Simulation summary

orthorhombic CaIn₂Ni in Cmcm; HSE06; V/N 21.4 Å3/atom
tetragonal Al₂La₄O in I4/mmm; PBEsol; lowest q = 0 optical phonon frequency ν_opt (minus sign if imaginary) 55.39 1/cm; ab-plane electron-phonon resistivity at 300 K 150.0 micro-ohm cm; phonon-limited resistivity along the c axis at 300 K 97.44 micro-ohm cm; e-ph coupling constant 0.919; average distance an electron travels between collisions at 300 K 1.683 nm
tetragonal Nb₂TaW₃ in P4/mmm; PBEsol; ab-plane electron-phonon resistivity at 300 K 4.331 micro-ohm cm; phonon-limited resistivity along the c axis at 300 K 5.160 micro-ohm cm; e-ph coupling constant 0.253; average distance an electron travels between collisions at 300 K 16.37 nm
trigonal Mg₃O₄Zn in P3m1; PBEsol (remark: without LO-TO splitting); highest Γ-point phonon frequency 640 1/cm
tetragonal MnSi₂ in P4/mmm; PBEsol; V/N 12.7 Å3/atom
cubic C₃GeHf₄ in Pm-3m; WC (remark: doubtful: it includes the strain energy of another functional's geometry); formation energy referenced to the Fm-3m phases of HfC and HfGe 393.6 meV atom⁻¹
tetragonal AcAgHP in P4/nmm; HSE06; computed E_g 0.51 eV
trigonal C₆GeSi₅ in P3m1; ωB97X; computed smallest direct gap 9.243 eV
Mg8Cu2AlZn in P422, +0.5% uniaxial strain along [001]; HSE06; density of states within about 0.4 eV of the Fermi energy 0.315 states/eV per atom
monoclinic Li₂S₂Se₂SiZn in C2; MACE-MPA-0 (machine-learned potential) (remark: without LO-TO splitting); highest Γ-point phonon frequency 474 1/cm
alpha-cristobalite GeO₂, +2% (110) biaxial strain; r²SCAN; V/N 15.1 Å3/atom [experimental value: unstrained GeO2 (P42/mnm): volume 9.26 Å³/atom (diffraction)]
orthorhombic Cd₃S₂Se in Imm2; PBEsol; computed E_g 0.77 eV